First-principles data

r2SCAN gives the Y-Cu-Al compound YCu₂Al₅ (Immm, #71) a volume of 17 Å³/atom.
r2SCAN predicts that thallium thorium fluoride (TlThF₅) (P2₁/c, #14) has a volume of 16 Å³/atom.
r2SCAN predicts that strontium oxide (SrO₂) (C2/c, #15) has a volume of 15 Å³/atom. Measurements on SrO2 (I4/mmm) find a volume of 13.76 Å³/atom (diffraction).
r2SCAN+D4 gives platinum bismuth telluride (Pt₃Bi₄Te₂) (P31m, #157) a volume of 26 Å³/atom.
r2SCAN predicts that samarium vanadium oxide (SmVO₄) (I4₁/amd, #141) has a volume of 14 Å³/atom. As measured, SmVO4 (I41/amd) has a volume of 13.89 Å³/atom (diffraction).
r2SCAN+rVV10 predicts that Hf₄ON (P2/m, #10) has a volume of 15 Å³/atom.
r2SCAN gives CuCdAlTe3 (Cm) a volume of 30 Å³/atom.
r2SCAN gives the Sc-Rh compound Sc₅Rh₂ (C2/c, #15) a volume of 21 Å³/atom.
r2SCAN gives ordered Mg₀.₂₅Cd₀.₂₅Zn₀.₅Te (I-4, #82) a volume of 32 Å³/atom.
r2SCAN gives scandium zirconium boride (Sc₇ZrB₁₆) (P6/mmm, #191) a volume of 10 Å³/atom.
r2SCANh predicts that strontium vanadium nitride (Sr₂VN₃) (C2/c, #15) has a volume of 16 Å³/atom.
r2SCAN predicts that the Rh-Cu compound Rh₃Cu₂ (R-3m, #166) has a volume of 13 Å³/atom.
r2SCANh predicts that Zn₈Ge₈Te₇SeO₄₈ (P312, #149) has a volume of 11 Å³/atom.
r2SCAN predicts that calcium gallium rhenium oxide (Ca₂GaReO₆) (P2₁/c, #14) has a volume of 11 Å³/atom.
r2SCAN+rVV10 gives erbium nickel gallium sulfide (Er₃NiGaS₇) (P6₃, #173) a volume of 20 Å³/atom.
r2SCAN gives LaVO4 (I41/a) a volume of 13 Å³/atom. Measurements on LaVO4 (P21/c) find a volume of 13.91 Å³/atom (diffraction).